CaSnTe2 (calcium tin telluride) (space group R-3m, #166) / HSE06 with spin-orbit coupling / computed E_gap: 1.31 eV
Mn5GaB2 (manganese gallium boride) (space group I4/mcm, #140) / DFT (r2SCAN) / computed E_gap: 0.00 eV
PtTi11O24 (platinum titanium oxide) (space group Cm, #8) / hybrid DFT (HSE06) / computed E_gap: 3.61 eV
KVO2(SO4)·3H2O (space group P21, #4) / hybrid DFT (HSE06) / computed E_gap: 4.66 eV
Ba3Pu2O7 (barium plutonium oxide) (space group Cmc21, #36) / r2SCAN+rVV10 / computed E_gap: 0.82 eV
NaTlSnO4 (space group Pnma) / hybrid DFT (HSE06) / computed E_gap: 1.80 eV
KSr2Ir6Si2As4 (space group I4/mmm, #139) / DFT (r2SCAN) / computed E_gap: 0.00 eV
Ba3HfO5 (barium hafnium oxide) (space group Amm2, #38) / hybrid DFT (HSE06) / computed E_gap: 4.12 eV
Cu4Ga3AlTe8 (space group P-4) / hybrid DFT (HSE06) / computed E_gap: 1.51 eV [lab value: CuAl0.25Ga0.75Te2 (alloy, I-42d): band gap 1.34 eV (nanostructure)]
NaLi3GeO4 (space group I41/a, #88) / hybrid DFT (HSE06) / computed E_gap: 5.64 eV
Sc15Ru8Pt8Si (space group F-43m) / DFT (r2SCAN) / computed E_gap: 0.00 eV
InNHF (space group P21, #4) / HSE06+D3 / computed E_gap: 2.93 eV
GdMgBO4 (space group Pnma) / hybrid DFT (HSE06) / computed E_gap: 6.34 eV
TlAg14In7Ga6O28 (space group P-3, #147) / r2SCANh / computed E_gap: 1.48 eV
SrCaBN2Cl (space group R3m, #160) / hybrid DFT (HSE06) / computed E_gap: 3.90 eV
Th3Rh3Sb4 (space group I-43d) / DFT (r2SCAN) / computed E_gap: 0.00 eV
AgSc23Se24S24 (space group P1, #1) / hybrid DFT (HSE06) / computed E_gap: 0.38 eV
Sr4Pb4FeAl3V4O24 (space group P-43m, #215) / hybrid DFT (HSE06) / computed E_gap: 2.24 eV
NiAlGe (space group F-43m) / DFT (r2SCAN) / computed E_gap: 0.00 eV
Ba6V3SbO16 (space group R3m) / hybrid DFT (HSE06) / computed E_gap: 5.42 eV
Cs3Pd2 (space group R-3) / DFT (r2SCAN) / computed E_gap: 0.41 eV
AlV2F12 (aluminum vanadium fluoride) (space group P21, #4) / r2SCAN+U+rVV10 / computed E_gap: 0.00 eV
ZnInGaS4 (space group I-4) / hybrid DFT (HSE06) / computed E_gap: 3.02 eV
MoO3 (molybdic oxide) (space group P63/m, #176) / G0W0 with spin-orbit coupling / computed E_gap: 5.04 eV [lab value: MoO3 (α): band gap 3.0 eV (approximate, reported values vary from 2.7 to 3.2 eV)]
RbNa2In(PO4)2 (space group P-3, #147) / hybrid DFT (HSE06) / computed E_gap: 5.75 eV
TaW3B4 (tantalum tungsten boride) (space group Pm, #6) / DFT (r2SCAN) / computed E_gap: 0.00 eV
Al2O3 (aluminium oxide) (space group C2/c, #15) / hybrid DFT (HSE06) / computed E_gap: 6.30 eV [lab value: Al2O3 (phase not stated): band gap 8.8 eV (approximate)]
Gd7Ti5O20 (gadolinium titanium oxide) (space group Pmc21, #26) / hybrid DFT (HSE06) / computed E_gap: 2.62 eV
hexagonal diamond elemental silicon (space group P63/mmc, #194) / HSE06 with spin-orbit coupling / computed E_gap: 0.95 eV [lab value: band gap 1.2 eV (4-layer polytype, optical transmission)]
Mg15AlTe8Se8 (space group R3m, #160) / HSEsol / computed E_gap: 1.17 eV
RbInMo8O16 (rubidium indium molybdenum oxide) (space group P-1, #2) / hybrid DFT (HSE06) / computed E_gap: 1.02 eV
Hf2GeTeS4 (space group P3m1) / hybrid DFT (HSE06) / computed E_gap: 0.18 eV